As measured, TaPd3 (I4/mmm) has a formation enthalpy of -144.4 kJ/mol (direct synthesis calorimetry at 1473 K). MACE-MPA-0 (machine-learned potential) predicts that TiAl3-type TaPd3 has a formation energy from the elements of -0.5 eV/atom.
PBEsol gives Al4HfZrC5 (R3m) (+2.4% biaxial strain in the (0001) plane) an ε⊥ (normal to the (0001) plane) of -1.042 %.
optB88-vdW predicts that cubic perovskite PbSnO3 has a Hill-averaged Poisson ratio of 0.251, a polycrystalline longitudinal sound velocity of 5.279 km/s, a speed of sound (shear waves, polycrystal) of 3.046 km/s and a ΘD (elastic) of 415.3 K.
LDA predicts that CsPbBr3 (Amm2) has a CBM effective mass of 0.21 m₀.
PBE gives WSi3O8 (C2) (remark: doubtful) a hole conductivity effective mass (directional harmonic mean) of 6.700 m₀.
In experiments on Ni (bcc, Im-3m), the saturation moment per atom is 0.52 μB (film, grown on GaAs(100), thickness up to 3.5 nm). RPBE predicts that Ni (Im-3m) has a magnetization M of 0.6 μ_B/atom.
MACE-MPA-0 (machine-learned potential) gives MgZn4CoO6 (P3m1) (remark: not the ground state) a Hill shear modulus of 40.83 GPa, a Young's modulus E in the Hill approximation of 110.8 GPa, an elastic stiffness c11 of 189.5 GPa, an elastic stiffness c12 of 109.9 GPa, an elastic stiffness c13 of 93.52 GPa and an elastic stiffness c33 of 187.2 GPa.
r²SCAN predicts that ordered Sc0.5In0.5N (P4/mmm) (remark: doubtful: it includes the strain energy of another functional's geometry) has an energy relative to the ordered Pmm2 structure of 20.35 meV per atom.
MACE-MPA-0 (machine-learned potential) predicts that BaSrTiSnO6 (P4/nmm) has a formation energy from the elements of -2.8 eV/atom.
Measurements on unstrained SrSi2 (P4132) find a volume of 23.26 Å³/atom (diffraction). PBEsol predicts that cubic SrSi2 ((111)-plane biaxial strain: -3%) has an average volume per atom of 22 Å3/atom.
PBEsol gives ordered Si0.5Ge0.5 (R-3m) a theoretical Eg^dir of 0.458 eV.
PBEsol gives ordered Ga0.5Al0.5Sb (P3m1) (uniaxially strained by -0.75% along [11-20]) an average volume per atom of 29 Å3/atom.
SevenNet-l3i5 (machine-learned potential) predicts that Au3Ag5 (Pm) (uniaxially strained by +1% along [100]) has an E(ε) − E(0) of 0.345 meV per atom and a σ (uniaxial, tension positive) of 0.607 GPa.
MACE-MPA-0 (machine-learned potential) predicts that Ba2Ge2O5S (Pmm2) has an average volume per atom of 16 Å3/atom.
When GeHfO4 (I41/a) is measured, the volume is 10.34 Å³/atom (diffraction). r²SCAN gives GeHfO4 (P63mc) (P3m1-ordered, unlike-pair fraction 100%) an average volume per atom of 25 Å3/atom.
PBE gives Ba4PbTi5O15 (P4/mmm) ((001)-plane biaxial strain: +2.25%) an average volume per atom of 13 Å3/atom.